{"compound": "tetragonal RuSn2", "space_group": "I4/mcm, No. 140", "system": "Mn_Ru defect, 1 in 8", "method": "PBEsol", "density of states within about 0.4 eV of the Fermi level [states/eV per atom]": 0.648, "spin polarisation near the Fermi level [%]": -10.19, "net spin moment of the cell [μB]": 3.399, "largest spin moment on one atom [μB]": 3.094}
{"compound": "Ti5Ru4Pd", "space_group": "P4/mmm", "system": "neutral Ru vacancy (site 1 of 2), 40-atom cell", "method": "PBEsol", "density of states within about 0.4 eV of the Fermi level [states/eV per atom]": 0.702}
{"compound": "orthorhombic Gd2Te3", "space_group": "Pnma, No. 62", "system": "(100) facet, 11.9 Å film", "method": "HSE06", "largest spin moment on one atom [μB]": 7.088}
{"compound": "monoclinic Sr3Ga2As4", "space_group": "C2/c, No. 15", "method": "HSE06", "formation energy [eV per atom]": -1.01}
{"compound": "tetragonal La2AsSb", "space_group": "P4/mmm, No. 123", "system": "(110) facet, 12.6 Å film", "method": "HISS+SOC", "remark": "doubtful: this k-mesh is coarse for a metal", "electron affinity [eV]": 4.01}
{"compound": "monoclinic ScIn6GaN8", "space_group": "Pm, No. 6", "system": "V_N^0 defect (site 7 of 8), 32-atom cell", "method": "LDA", "theoretical widest gap near the Fermi level [eV]": 0.835, "theoretical gap between filled and empty levels [eV]": 0.000}
{"compound": "MoTe2", "space_group": "P63mc", "system": "sheet, 1 layer", "method": "HSE06", "electron affinity [eV]": 3.70, "measured": "MoTe2 (P63/mmc): electron affinity 4.14 eV (film, 5.6 nm, UPS valence edge combined with the Tauc gap)"}
{"compound": "Ba6HfO8", "space_group": "Fm-3m", "system": "neutral O interstitial, 30-atom cell, from the pure elements", "method": "rMS-RPBEl", "remark": "doubtful: it includes the strain energy of another functional's geometry", "formation energy [eV]": -0.23}
{"compound": "Ga2Al3AsSb4", "space_group": "Cm", "system": "(010) surface, 8.6 Å film", "method": "rMS-RPBEl", "ionization energy [eV]": 4.85}
{"compound": "tetragonal MgPt5Ag2", "space_group": "I4/mmm, No. 139", "method": "PBEsol", "bulk modulus [GPa]": 200}
{"compound": "tetragonal AgCu4", "space_group": "P4/mmm, No. 123", "method": "BEEF-vdW", "density of states within about 0.2 eV of the Fermi level [states/eV per atom]": 0.293}
{"compound": "tetragonal Pd5HgSe", "space_group": "P4/mmm, No. 123", "method": "optB88-vdW", "density of states within about 0.4 eV of the Fermi level [states/eV per atom]": 0.392}
{"compound": "Ba2SrGaO", "space_group": "P4/mmm", "method": "HSE06", "elastic constant C33 [GPa]": 71.15, "elastic constant C44 [GPa]": 26.89, "Poisson's ratio (Hill average)": 0.237, "longitudinal speed of sound in a polycrystal [km/s]": 3.653, "transverse speed of sound in a polycrystal [km/s]": 2.145, "elastic Debye temperature [K]": 226.3}
{"compound": "tetragonal La2Pd3AuAs4", "space_group": "P-4m2, No. 115", "system": "V_La^0 defect, 30-atom cell", "method": "r2SCAN", "density of states within about 0.4 eV of the Fermi level [states/eV per atom]": 0.378}
{"compound": "CaYIr", "system": "(110) film, about 7 Å thick", "method": "SCAN+rVV10", "ionization energy [eV]": 3.24}
{"compound": "Sc4AgZnGa2", "space_group": "R-3m", "system": "Ti substituting for Sc (8-fold site), 1 in 16", "method": "PBEsol", "density of states within about 0.4 eV of the Fermi level [states/eV per atom]": 0.737, "spin polarisation near the Fermi level [%]": 1.23, "largest spin moment on one atom [μB]": 0.812}
{"compound": "TiMnCoPt", "space_group": "F-43m", "system": "Hf substituting for Ti, 1 in 8", "method": "PBEsol+DMFT", "largest lasting moment of a d shell in the paramagnet [μB]": 3.712, "largest instantaneous moment of a d shell [μB]": 3.837}
{"compound": "orthorhombic SrLa5Ag6", "space_group": "Cmmm, No. 65", "method": "PBEsol", "remark": "without LO-TO splitting", "highest zone-center phonon [cm⁻¹]": 120}
{"compound": "Sr8Ag", "space_group": "I4/mmm", "method": "r2SCAN+rVV10+SOC", "density of states within about 0.2 eV of the Fermi level [states/eV per atom]": 1.046}
{"compound": "Na3PuO4", "space_group": "Fmmm", "method": "HSE06", "theoretical widest gap near the Fermi level [eV]": 2.465, "theoretical gap between filled and empty levels [eV]": 2.465, "largest spin moment on one atom [μB]": 2.641}
{"compound": "rhombohedral Zr3N2", "space_group": "R3m, No. 160", "method": "HSE06", "remark": "doubtful: it includes the strain energy of another functional's geometry", "formation energy [eV per atom]": -1.45}
{"compound": "orthorhombic Ag5Cu4", "space_group": "Fmmm, No. 69", "system": "(010) facet, 6.1 Å film", "method": "PBEsol", "surface energy [J/m²]": 1.33}
{"compound": "ThP2S6", "space_group": "P42/m", "system": "(101) surface, 11.3 Å film", "method": "HISS", "theoretical smallest direct gap [eV]": 3.433}
{"compound": "IrPt2Al3", "space_group": "I4/mmm", "system": "neutral Al vacancy (next to 4 Al, 4 Ir and 4 Pt), 24-atom cell, from the pure elements", "method": "r2SCAN+D3(BJ)+SOC", "remark": "doubtful: it includes the strain energy of another functional's geometry", "formation energy [eV]": 2.21}
{"compound": "PbCdSnTe3", "space_group": "Imm2", "system": "(010) surface, 9.4 Å film", "method": "HSE06", "electron affinity [eV]": 4.01}
{"compound": "orthorhombic SrZnSb2", "space_group": "Pnma, No. 62", "system": "(001) facet, 11.0 Å film", "method": "r2SCAN", "surface energy [J/m²]": 0.66}
{"compound": "tetragonal LaRuGe", "space_group": "P4/nmm, No. 129", "method": "PET-OMat-S (machine-learned potential)", "formation energy [eV per atom]": -0.68}
{"compound": "monoclinic MgBe2S3", "space_group": "Cc, No. 9", "method": "LAK", "theoretical band gap [eV]": 4.03}
{"compound": "W3Fe4Ga", "space_group": "Pmmm", "method": "r2SCAN", "volume [Å³ per atom]": 13.5}
{"compound": "rhombohedral LaY3O6", "space_group": "R3, No. 146", "system": "Hf_La defect, 1 in 4", "method": "r2SCAN+D3(BJ)", "theoretical widest gap near the Fermi level [eV]": 4.057, "theoretical gap between filled and empty levels [eV]": 0.492}
{"compound": "powellite (CaMoO4)", "system": "In_Ca defect, 1 in 4", "method": "HSE06", "theoretical widest gap near the Fermi level [eV]": 3.852, "theoretical gap between filled and empty levels [eV]": 0.000, "measured": "undoped CaMoO4 (tetragonal scheelite, I41/a): band gap 4.5 eV (single crystal, optical absorption)"}
{"compound": "monoclinic TiV5", "space_group": "P2/m, No. 10", "method": "PBEsol", "lattice constant a [Å]": 4.315, "lattice constant b [Å]": 2.986, "lattice constant c [Å]": 6.648, "density [g/cm³]": 6.199, "mean distance to the nearest neighbour [Å]": 2.515, "mean distance from Ti to its 14 nearest neighbours [Å]": 2.800}